{"formula": "NbNi2Sn", "sg": "Fm-3m, cubic", "case": "neutral v_{Ni} center, 32-atom simulation cell, with respect to the elemental phases", "xc": "OFR2", "remark": "doubtful: it includes the strain energy of another functional's geometry", "energy of formation [eV]": 0.50}
{"formula": "ZrTa3W8", "sg": "P3m1", "xc": "r²SCAN+SOC", "calculated E_gap [eV]": 0.00}
{"formula": "MgGaAlSe2S2", "sg": "C2, monoclinic", "xc": "r2SCAN", "bulk elastic modulus [GPa]": 42}
{"formula": "Pb7S5SeTe", "sg": "Cm, monoclinic", "case": "neutral Cu_{i} center, 42-atom simulation cell, with respect to the elemental phases", "xc": "optPBE-vdW", "remark": "doubtful: it includes the strain energy of another functional's geometry", "energy of formation [eV]": 1.25}
{"formula": "akimotoite (MgSiO3)", "case": "Br_{O} center, 4.17% Br-doped", "xc": "r²SCAN+D3(BJ)", "total spin moment per cell [Bohr magnetons]": 1, "maximum local spin moment [Bohr magnetons]": 0.190}
{"formula": "HfS2", "case": "Nb_{Hf} center in a sheet, on 1 of 16 sublattice sites", "xc": "HISS", "total spin moment per cell [Bohr magnetons]": 1, "maximum local spin moment [Bohr magnetons]": 0.687}
{"formula": "Sr4Zn", "sg": "I4/m, tetragonal", "case": "(001) facet, 8.0 Å thin film", "xc": "r2SCAN", "DOS within ~0.2 eV of EF [states/eV per atom]": 1.308}
{"formula": "CaIn2Te4", "sg": "Cccm, orthorhombic", "case": "Bi_{Te} center (site 2 of 2), on 1 of 16 sublattice sites", "xc": "DD-r²SCANH", "calculated largest spacing between adjacent energy levels near the Fermi level [eV]": 1.037, "calculated electronic gap between occupied and empty levels [eV]": 1.037, "total spin moment per cell [Bohr magnetons]": 1, "maximum local spin moment [Bohr magnetons]": 0.371}
{"formula": "Mg2SnGeN4", "sg": "Pmn21", "case": "Au substituting for Mg, 1 in 8", "xc": "LDA", "total spin moment per cell [Bohr magnetons]": 1, "maximum local spin moment [Bohr magnetons]": 0.289}
{"formula": "LaCu3P2", "sg": "C2/m, monoclinic", "xc": "PBEsol", "bulk elastic modulus [GPa]": 100}
{"formula": "M-YTaO4", "xc": "evGW0@r²SCAN", "calculated largest spacing between adjacent energy levels near the Fermi level [eV]": 6.237, "calculated electronic gap between occupied and empty levels [eV]": 6.237, "experimental value": "optical gap = 5.0 eV (single crystal, absorption edge from Tauc plots of polarized transmittance)"}
{"formula": "InCu3Ga4O8", "sg": "Pmm2", "case": "neutral Cu vacancy (site 1 of 3), 32-atom cell, from the pure elements", "xc": "HSE06", "remark": "doubtful: it includes the strain energy of another functional's geometry", "energy of formation [eV]": 1.34}
{"formula": "Nb8In", "sg": "I4/mmm, tetragonal", "case": "(110) facet, 6.9 Å thin film", "xc": "r2SCAN", "workfunction [eV]": 4.53}
{"formula": "orthorhombic La2CoO4", "xc": "BEEF-vdW", "DOS within ~0.4 eV of EF [states/eV per atom]": 0.353, "near-EF spin polarization [%]": -57.97, "maximum local spin moment [Bohr magnetons]": 1.627, "experimental value": "ordered moment = 2.9 μB (for Co)"}
{"formula": "Y2Co2Ga", "sg": "P4/mbm, tetragonal", "case": "neutral Ga_{Co} center, 30-atom simulation cell", "xc": "r²SCAN+rVV10", "DOS within ~0.4 eV of EF [states/eV per atom]": 0.764, "near-EF spin polarization [%]": -29.03, "total spin moment per cell [Bohr magnetons]": 9.776, "maximum local spin moment [Bohr magnetons]": 1.402}
{"formula": "TaRh4Al5", "sg": "P4/mmm, tetragonal", "case": "(110) facet, 4.2 Å thin film", "xc": "r2SCAN", "specific surface energy [J/m²]": 2.08}